With LAK, we obtain for SnHgSe2 [P4/mmm, #123] (at 1.5 GPa) a V/N of 26.6 Å^3/atom.
Calculations on B4N3Sb [P-6m2] with r2SCAN+D3(BJ) yield a V/N of 12.8 Å^3/atom.
With PET-OMat-S (machine-learned potential), we obtain for GeBiSbSe4 [I-4m2, #119] a V/N of 27.8 Å^3/atom.
Calculations on Y3Hf3CoHg2 [Amm2, #38] (uniaxial strain ∥ [010]: -2.4%) with PET-OMat-S (machine-learned potential) yield a V/N of 23.5 Å^3/atom.
With LDA, we obtain for VHfTa2Si2 [Amm2] (at 6 GPa) a V/N of 15.0 Å^3/atom.
With PET-OMat-S (machine-learned potential), we obtain for CoGe3Ni2Si3 [I-4m2] a V/N of 14.2 Å^3/atom.
With PBEsol, we obtain for ordered W0.5Mo0.5O3 [P4mm, #99] (uniaxial strain ∥ [100]: +1.6%) a V/N of 14.0 Å^3/atom.
Calculations on SrTiO3 (strontium titanium trioxide) [R3m, #160] with PBE yield a V/N of 12.4 Å^3/atom. In experiments on SrTiO3 (Pm-3m), the volume is 11.91 Å³/atom (diffraction).
Calculations on Ti5MoIr6 [Pm, #6] ((010)-plane biaxial strain: -0.75%) with PBEsol yield a V/N of 14.6 Å^3/atom.
With MACE-MPA-0 (machine-learned potential), we obtain for NiAuSn8 [C222, #21] (uniaxial strain ∥ [010]: -2.25%) a V/N of 24.5 Å^3/atom.
With SevenNet-l3i5+D3(BJ) (machine-learned potential), we obtain for InGa2N3 [P6_3mc, #186] a V/N of 12.9 Å^3/atom.
With PET-OMat-S (machine-learned potential), we obtain for Fe3CoPdAu [Amm2, #38] a V/N of 13.4 Å^3/atom.
With PET-MAD-S 1.6 (machine-learned potential), we obtain for Ba2FeI6 [Fm-3m, #225] a V/N of 36.1 Å^3/atom.
Calculations on Ba2HfS4 [I4/mmm] (-0.75% biaxial strain in the (100) plane) with PBE yield a V/N of 27.5 Å^3/atom.
With PET-OMAD-S (machine-learned potential), we obtain for boron subarsenide (B6As) a V/N of 9.2 Å^3/atom.
With SevenNet-0 (machine-learned potential), we obtain for ErZrC2 [R-3m, #166] a V/N of 14.6 Å^3/atom.
With PBEsol, we obtain for Sr2ZrSnO6 [I4/m, #87] (uniaxial strain ∥ [001]: +1.6%) a V/N of 13.6 Å^3/atom.
With r2SCAN+D3(BJ), we obtain for W2TiMoSe8 [Pmm2, #25] ((010)-plane biaxial strain: +1%) a V/N of 21.1 Å^3/atom.
With MACE-MPA-0 (machine-learned potential), we obtain for ordered HgS0.5Se0.25Te0.25 [P3m1, #156] (40% unlike-species pairs, P3m1 ordering) a V/N of 30.6 Å^3/atom.
With rev-vdW-DF2, we obtain for TaMoS3Se [P3m1] a V/N of 19.3 Å^3/atom.
Calculations on MgPt3N3F3 [Pm] with PET-MAD-S 1.6 (machine-learned potential) yield a V/N of 13.5 Å^3/atom.
Calculations on Ga3Al3As2Sb4 [Cm, #8] ((100)-plane biaxial strain: -2.4%) with r2SCAN yield a V/N of 26.0 Å^3/atom.
Calculations on Co4B3 [C2/c] (-1.5% uniaxial strain along [010]) with PBEsol yield a V/N of 8.0 Å^3/atom.
Calculations on ordered Ba0.5Sr0.5TiO3 [P4mm, #99] (uniaxial strain ∥ [110]: -0.8%) with PET-MAD-S 1.6+D3(BJ) (machine-learned potential) yield a V/N of 12.2 Å^3/atom.
Calculations on VZr2NbSi4 [Pmm2, #25] with PBE yield a V/N of 16.5 Å^3/atom.
With PBE, we obtain for PbPdCo2O4 [P2/m] a V/N of 12.0 Å^3/atom.
With PET-OMat-S (machine-learned potential), we obtain for ordered AgGa0.5Al0.5O2 [P-6m2, #187] a V/N of 11.9 Å^3/atom.
Calculations on CdMn2O4 (cadmium manganite) [Fddd, #70] with PBE yield a V/N of 12.3 Å^3/atom.
With PBE, we obtain for ordered Mg0.25Cd0.5Zn0.25Te [Cm, #8] ((001)-plane biaxial strain: +1%) a V/N of 34.5 Å^3/atom.
Calculations on InCrF4 [P-43m] with MACE-MPA-0 (machine-learned potential) yield a V/N of 22.5 Å^3/atom.
Calculations on ordered Al0.5Sc0.25In0.25N [P2/m, #10] (uniaxial strain ∥ [001]: +0.8%) with SevenNet-l3i5+D3(BJ) (machine-learned potential) yield a V/N of 10.1 Å^3/atom.
With PBE, we obtain for Li3Sb (trilithium antimonide) [Fm-3m, #225] a V/N of 17.6 Å^3/atom. Experimentally, it has a volume of 17.75 Å³/atom (diffraction).